Simulation summary

Within CHGNet 0.3.0 (machine-learned potential), ordered Cd0.2Zn0.8Se0.8Te0.2 (space group R3m) (at 1 GPa) is found to have a cell volume per atom of 25 Å^3/atom.

CaAg2In (space group P4/mmm) was studied in DFT (PBEsol), where its cell volume per atom equals 21 Å^3/atom.

FeB-type TiSi (space group Pnma) was studied in SCAN, where its cell volume per atom equals 15 Å^3/atom.

Within r2SCAN+D3(BJ)-ATM, AlIn3N2PAs (space group P1) (-1% uniaxial strain along [001]) is found to have a cell volume per atom of 19 Å^3/atom.

Within r2SCAN+SOC, ordered CaS0.75Se0.25 (space group P4/mmm) is found to have a cell volume per atom of 24 Å^3/atom.

ordered MgSe0.25Te0.75 (space group I-42m) (-1.6% biaxial strain in the (001) plane) was studied in PET-OMat-S+D3(BJ) (machine-learned potential), where its cell volume per atom equals 31 Å^3/atom.

Cd2MnTe3 (space group P6_3mc) was studied in r2SCAN meta-GGA (remark: not the ground state), where its cell volume per atom equals 34 Å^3/atom.

CrReNi8 (space group P4/m) was studied in HSE06 hybrid DFT, where its cell volume per atom equals 11 Å^3/atom.

Nb4AsP3 (space group Pmm2) (-3% biaxial strain in the (001) plane) was studied in HSE06 hybrid DFT, where its cell volume per atom equals 16 Å^3/atom.

BiSb3Se4Te2 (space group Pm) was studied in vdW-DF3-opt1, where its cell volume per atom equals 29 Å^3/atom.

Within DFT (PBEsol), Sr2GeS4 (space group P21/m) is found to have a cell volume per atom of 24 Å^3/atom.

Within MACE-MPA-0 (machine-learned potential), NaLuO2 (space group P6_3/mmc) is found to have a cell volume per atom of 14 Å^3/atom.

PdNiCuIn (space group P-1) was studied in DFT (PBEsol), where its cell volume per atom equals 14 Å^3/atom.

Within PET-MAD-S 1.6 (machine-learned potential), FrCsAgScCl6 (space group F-43m) is found to have a cell volume per atom of 29 Å^3/atom.

Within MS-B86bl, beta-Sn (+0.5% uniaxial strain along [100]) is found to have a cell volume per atom of 27 Å^3/atom. As measured, unstrained Sn (I41/amd) has a volume of 27.06 Å³/atom (298 K, diffraction).

Within HSE06 hybrid DFT, CsCl-type RhIn (space group Pm-3m) (+1.6% biaxial strain in the (110) plane) is found to have a cell volume per atom of 17 Å^3/atom. Experimentally, unstrained RhIn (Pm-3m) has a volume of 16.32 Å³/atom (diffraction).

Ti2Nb3CN4 (space group P-6m2) was studied in DFT (PBEsol), where its cell volume per atom equals 10 Å^3/atom.

CrCo2 (space group Immm) was studied in DFT (PBEsol), where its cell volume per atom equals 10 Å^3/atom.

Within rev-vdW-DF2, SnWS3Se (space group P3m1) is found to have a cell volume per atom of 21 Å^3/atom.

ScAlCO (space group P6_3mc) was studied in DFT-LDA, where its cell volume per atom equals 11 Å^3/atom. As measured, ScAlCO (R-3m) has a volume of 11.55 Å³/atom (293 K, diffraction).

Within PET-OMat-S (machine-learned potential), Sc3ZrCu2 (space group P4/mmm) (-2.4% biaxial strain in the (001) plane) is found to have a cell volume per atom of 19 Å^3/atom.

Within r2SCAN meta-GGA, Pb2Sn2Te2SSe (space group Cm) is found to have a cell volume per atom of 31 Å^3/atom.

Within DFT (PBEsol), ordered PbGe0.4Si0.6 (space group Imm2) is found to have a cell volume per atom of 29 Å^3/atom.

Zr2Se (space group P6_3/mmc) (+0.5% biaxial strain in the (11-20) plane) was studied in DFT (PBEsol), where its cell volume per atom equals 21 Å^3/atom. Experimentally, unstrained Zr2Se (Pnnm) has a volume of 19.91 Å³/atom (diffraction).